Calculated properties

Within DFT (r2SCAN), SrBaNb2O6 (space group P4/mmm) is found to have an E_form of -3.16 eV atom⁻¹.
Sb4S3Se2Te (space group P3m1) (-0.75% uniaxial strain along [1-100]) was studied in rev-vdW-DF2, where its elastic strain energy equals 0.323 meV per atom and its uniaxial normal stress (compression negative) equals -0.494 GPa.
LuZrBi (space group P4/nmm) was studied in PET-OMat-S (machine-learned potential), where its average volume per atom equals 26.2 Å³ per atom.
Within DFT (r2SCAN), Cs3Rb2AuSbAs (space group R3m) is found to have a theoretical minimum direct energy gap of 1.637 eV.
V6CrGe (space group Pm-3) was studied in r²SCAN-L, where its DOS within ~0.2 eV of EF equals 0.847 states/eV per atom.
Within MACE-MPA-0 (machine-learned potential), Y3PtAg2 (space group P4/mmm) is found to have an elastic constant C44 of 30.81 GPa, an isotropic Poisson ratio (VRH) of 0.316, a longitudinal acoustic velocity (polycrystalline average) of 3.742 km/s, a speed of sound (shear waves, polycrystal) of 1.941 km/s and a θD^el of 226.3 K.
Within PBEsol+SOC, ZrTiCoSi2 (space group I-4m2) is found to have a DOS within ~0.2 eV of EF of 0.933 states/eV per atom, a highest spin moment of any atom of 0.664 Bohr magnetons and a magnitude of the largest atomic orbital magnetic moment of 0.015 Bohr magnetons.
delafossite PdCoO2 (space group R-3m) was studied in HSE12s, where its theoretical bandgap energy equals 0.00 eV. In experiments on it, the band gap is 0 eV (a metal, no gap).
VNi (space group Pm-3m) was studied in DFT (r2SCAN), where its average volume per atom equals 12.4 Å³ per atom.
Within hybrid DFT (HSE06), V2GaS4 (space group I4_1/amd) (-1% uniaxial strain along [110]) (remark: doubtful: the run may have ended in a false, metastable or unconverged electronic or spin state) is found to have a theoretical bandgap energy of 0.00 eV.
Within TASK, BeZn4Se5 (space group I-4) (on the lattice of BeCd4Se5) is found to have a theoretical bandgap energy of 2.49 eV.
C10H8Br2Cl2As2Pt (space group P-1) was studied in rev-vdW-DF2, where its CBM effective mass equals 0.79 m_0.